{"compound": "MgCdS2", "space_group": "Cm", "method": "r2SCAN meta-GGA", "computed band gap [eV]": 2.49}
{"compound": "HfZrO4", "space_group": "Pmmn", "system": "(100) surface, 5.4 Å film", "method": "HSE06@PBE", "computed band gap [eV]": 4.32}
{"compound": "monoclinic InGaO3", "space_group": "C2/m", "system": "(100) surface, 12.7 Å film", "method": "HSE06@PBE", "computed band gap [eV]": 3.41, "measured": "bulk InGaO3 (β-Ga2O3 type, C2/m): band gap = 3.3 eV (approximate)"}
{"compound": "rhombohedral germanium selenide", "space_group": "R3m", "system": "two-dimensional structure, layer number N = 1", "method": "DFT (PBE)", "computed band gap [eV]": 2.31, "measured": "GeSe (Pnma): band gap = 1.26 eV (nanostructure, 4 layers, diffuse reflectance)"}
{"compound": "NiPdGeSi(1 1 0) surface", "space_group": "Pmm2", "system": "thickness t = 9.4 Å", "method": "DFT (PBEsol)", "computed band gap [eV]": 0.00}
{"compound": "IrMnSi(0 1 0) surface", "space_group": "Pnma", "system": "thickness t = 7.7 Å", "method": "DFT (PBE)", "computed band gap [eV]": 0.00}
{"compound": "carbon (C)", "space_group": "R-3m", "system": "two-dimensional structure, layer number N = 1", "method": "HSE06 hybrid DFT", "computed band gap [eV]": 0.00, "measured": "C (graphene): band gap = 0.5 eV (monolayer, film, epitaxial layer periodically bonded to SiC substrate, grown at 1360 C; not free-standing graphene, angle-resolved photoemission)"}
{"compound": "GaAlN2", "space_group": "Cm", "method": "GW (G0W0 from PBE)", "computed band gap [eV]": 4.17}
{"compound": "In2SeS", "space_group": "R3m", "method": "HSE06@PBE", "computed band gap [eV]": 1.01}
{"compound": "WSiC2(0 1 0) surface", "space_group": "Pmn2_1", "system": "thickness t = 6.6 Å", "method": "r2SCAN meta-GGA", "computed band gap [eV]": 0.00}
{"compound": "lanthanum lutetium oxide (LaLuO3)", "space_group": "P3m1", "system": "(11-20) facet, thickness t = 7.5 Å", "method": "HSE06@PBE", "computed band gap [eV]": 4.35, "measured": "bulk LaLuO3 (perovskite, Pnma): optical gap = 5.6 eV"}
{"compound": "LuAP (LuAlO3)", "space_group": "R3c", "method": "rSCAN", "computed band gap [eV]": 5.87}